First-principles data

PBEsol predicts that C14 TaMn2 (biaxially strained by -0.8% in the (0001) plane) has a relative change in the (0001) interplanar spacing of 0.779 %. PBEsol gives cubic CdZnGa4O8 (F-43m) a cell volume per atom of 11 Å3/atom. revPBE predicts that Si4GeC3 (Cm) (+1.5% uniaxial strain along [010]) has a density of states N(E) averaged over approximately EF ± 0.2 eV of 0.105 states/eV per atom. vdW-DF-cx gives orthorhombic GeSi3O8 (Pmmm) (biaxially strained by +2.4% in the (001) plane) a hole effective mass (harmonic mean over directions) of 1.256 m₀, a strain-induced change in total energy of 21.75 meV/atom and an average in-plane normal stress (+ tensile, − compressive) of 16.40 GPa. PET-MAD-S 1.6+D3(BJ) (machine-learned potential) predicts that AlB5N6 (P-62m) (+1.5% uniaxial strain along [1-100]) has a cell volume per atom of 10 Å3/atom. PET-OMAD-S (machine-learned potential) gives tetragonal In2GaP3 (I-4m2) (remark: without LO-TO splitting) a highest phonon wavenumber at q = 0 (without LO–TO splitting) of 336 cm-1. WC gives tetragonal Fe5Co4Pt (P4/mmm) a density of states N(E) averaged over approximately EF ± 0.2 eV of 0.709 states/eV per atom, a spin polarization near EF of -56.37 % and a maximum atom-resolved spin moment of 2.833 Bohr magnetons. PET-MAD-S 1.6 (machine-learned potential) predicts that tetragonal titanium monoaluminide (TiAl) (P4/nmm) (uniaxially strained by +2% along [110]) (remark: doubtful: it relaxed to a cell whose proportions differ from the given one's by over 8%) has a strain-induced change in total energy of 1.783 meV/atom and a tension-positive uniaxial stress of 1.475 GPa. HSE06@PBE predicts that tetragonal Li2TaPO6 (P4/m) (P = 4 GPa) has a calculated bandgap energy of 3.7 eV. PBE gives TiZr2Al (R-3m) (-1.6% uniaxial strain along [11-20]) a cell volume per atom of 20 Å3/atom. HSE06@PBE gives Ge5SiN8 (Pm) (-2% uniaxial strain along [001]) a calculated bandgap energy of 3.8 eV. r2SCAN predicts that orthorhombic Sn4S2SeTe (Pmmm) has a ΔEf of -0.3 eV per atom. PET-OMat-S (machine-learned potential) predicts that tetragonal Lu2FeGa8 (P4/mmm) has a cell volume per atom of 18 Å3/atom. LDA gives ThCr2Si2-type YIr2Si2 (P = 3 GPa) (remark: without LO-TO splitting) a highest phonon wavenumber at q = 0 (without LO–TO splitting) of 522 cm-1. PET-OMat-S (machine-learned potential) gives orthorhombic Mn2FePdNi12 (Pmmm) a Voigt–Reuss–Hill shear modulus of 86.00 GPa and a Young's modulus E in the Hill approximation of 222.4 GPa. r2SCAN gives monoclinic Ge8Se3Te5 (Cm) (biaxially strained by +3% in the (001) plane) a longest Se bond length in the first coordination shell of 3.401 angstrom and a relative change in the (001) interplanar spacing of -2.351 %. PBE+D3(BJ) gives tetragonal germanium disulphide (I-42d) an electron band mass of 0.72 m₀. r2SCAN gives hexagonal Ni2In (P6_3/mmc) a cell volume per atom of 14 Å3/atom. In experiments on it, the volume is 12.97 Å³/atom (diffraction). r2SCAN predicts that tetragonal Sr2ZnH6 (I4/mmm) has a calculated bandgap energy of 1.7 eV. GW (G0W0@LDA) gives orthorhombic GeSnO4 (Cmmm) a calculated minimum direct band gap of 2.862 eV. PBE gives orthorhombic Sn5S4Se (Immm) (biaxially strained by -1% in the (001) plane) a unit-cell edge length a of 4.122 angstrom, a b-axis length of 5.839 angstrom, a lattice constant c of 20.97 angstrom, a D_calc of 5.271 g cm⁻³, an average nearest-neighbor distance ⟨dNN⟩ of 2.914 angstrom and a shortest center-to-vertex distance in the Se coordination polyhedron of 2.920 angstrom. MACE-MPA-0+D3(BJ) (machine-learned potential) gives trigonal HfSSe (P3m1) an elastic stiffness c44 of 9.99 GPa and a Poisson's ratio (Voigt–Reuss–Hill average) of 0.217. r2SCAN predicts that rock-salt titanium(III) nitride (remark: without LO-TO splitting) has a highest phonon wavenumber at q = 0 (without LO–TO splitting) of 520 cm-1. r2SCAN predicts that rhombohedral In2GaAlS6 (R3) (25% unlike-species pairs, R3 ordering) has a calculated bandgap energy of 1.6 eV. r2SCAN+rVV10 gives monoclinic AlNbAs2Cl2 (P2/m) (remark: doubtful: the k-mesh, or the interpolation on it, may be too coarse) a density of states N(E) averaged over approximately EF ± 0.2 eV of 0.435 states/eV per atom. PBE gives PrFe4Ni5Sn2 (P4/mbm) a cell volume per atom of 14 Å3/atom. r2SCAN+D3(BJ) gives demicheleite-(I) (BiSI) (Pnma) a cell volume per atom of 31 Å3/atom. Experimentally, it has a volume of 29.62 Å³/atom (diffraction). HSE06 gives hexagonal LiCuS (P6_3/mmc) (biaxially strained by +1% in the (0001) plane) a calculated bandgap energy of 1.7 eV. Experimentally, LiCuS (phase not stated) has an optical gap of 2.0 eV (indirect transition assumed, sputtered film, optical transmission and reflection). r2SCAN gives hexagonal SrPtSb (P-6m2) a lowest optical phonon frequency at Γ (imaginary shown as negative) of 74.67 cm-1. PBEsol predicts that tetragonal diniobium pentoxide (Nb2O5) (I4/mmm) has a calculated bandgap energy of 1.0 eV. Measurements on Nb2O5 (phase not stated) find a band gap of 3.4 eV (n-type). PBEsol gives cubic ZrMg2 (Fd-3m) (same cell size and shape as CeMg2) an average nearest-neighbor distance ⟨dNN⟩ of 3.177 angstrom and a ⟨d⟩ from the Zr site to its 16 NNs of 3.562 angstrom. GFN1-xTB (tight binding) predicts that hexagonal PbSi4C7 (P-6) has a hole effective mass (harmonic mean over directions) of 0.441 m₀.